C4H14Cl4N2Sn (P21/c): theory against experiment

Volume: calculated: r2SCAN+rVV10 11.19 Å³/atom | lab: 11.67 Å³/atom (202 K, diffraction)